When double perovskite Ba2CoMoO6 (pressurized to 10 GPa) is calculated with HSE03, the maximum atom-resolved spin moment is 2.725 μ_B. In the lab, Ba2CoMoO6 (Fm-3m) at ambient pressure shows an ordered moment of 2 μB (for Co, 4 K, neutron diffraction).
When NaV4Cr3O12 in P1 is calculated with r2SCAN meta-GGA, the maximum atom-resolved spin moment is 3.480 μ_B.
We ran LDA+U on MgFe2O4 in I4_1/amd and found that its maximum atom-resolved spin moment is 4.106 μ_B. In the lab, MgFe2O4 (spinel, Fd-3m) shows an ordered moment of 2.48 μB (for Fe, Fe3+ on octahedral B site, 14 mol% Mg on A sites, neutron diffraction).
We ran optB88-vdW on KMnF3 in P4/mmm and found that its maximum atom-resolved spin moment is 4.524 μ_B. As measured, KMnF3 (Pnma) has an ordered moment of 4.8 μB (for Mn, give or take 0.2, at 10 K, by neutron diffraction, on a powder).